Ba4Fe2S4I5 (I4/m): calculated and measured properties

### Volume
| source | value | notes |
|---|---|---|
| PBE | 33.09 Å³/atom | calculated |
| r2SCAN | 33.37 Å³/atom | calculated |
| r²SCAN+rVV10 | 32.44 Å³/atom | calculated |
| measured | 32.34 Å³/atom | 153 K, diffraction |